r2SCAN predicts that a neutral O vacancy (next to 1 Mn) in tetragonal Sr2MnO4 in I4/mmm, tetragonal (28 atoms/cell) has a largest shift of a host atom of 0.193 Å. PBE predicts that the tetragonal Hf4N3(100) surface in I4/mmm, tetragonal (slab thickness = 11.3 Å) has a density of states within about 0.2 eV of the Fermi level of 0.486 states/eV per atom. PBEsol predicts that orthorhombic lithium orthothioborate in Pnma, orthorhombic has a lattice constant a of 8.128 Å, a lattice constant b of 9.981 Å and a lattice constant c of 6.138 Å. In experiments on Li3BS3 (Pnma), a = 8.15, b = 10.07, c = 6.159 Å (293 K, diffraction, on the paper's own axes). rev-vdW-DF2 gives a sheet of TaMoS4 in Cm (1 layer) (remark: doubtful: it includes the strain energy of another functional's geometry) an energy of formation of -1.07 eV/atom. PBEsol gives the bcc niobium(111) surface (slab thickness = 13.2 Å) a surface energy of 2.65 J/m2. Experiment gives Nb (Im-3m) a mean surface energy of 2.1 J/m² (high temperature, near melting point). PBEsol gives ZrSiN2F2 in Fdd2 an energy of formation of -1.99 eV/atom. r2SCAN predicts that the rhombohedral GaAlO3(11-20) surface in R3c, rhombohedral (slab thickness = 9.8 Å) has an ionization energy of 7.39 eV. r2SCAN+rVV10 predicts that the ferroelectric lithium tantalate(11-20) surface in R3c, rhombohedral (slab thickness = 5.2 Å) has an electron affinity of 2.16 eV. WC gives vanadium replacing Ti in C15 TiCo2 (1/8 substitution) a density of states within about 0.4 eV of the Fermi level of 1.431 states/eV per atom and a largest spin moment on one atom of 0.004 μB. optB88-vdW predicts that a sheet of NbSnS3Se in Cm (1 layer) has a work function of 5.71 eV. LDA gives the (010) surface of HfZrO4 in Pc (10.1 Å film) a calculated smallest direct gap of 3.490 eV. PBEsol gives the monoclinic InGaSb2(010) surface in Cm, monoclinic (slab thickness = 11.3 Å) a work function of 4.40 eV.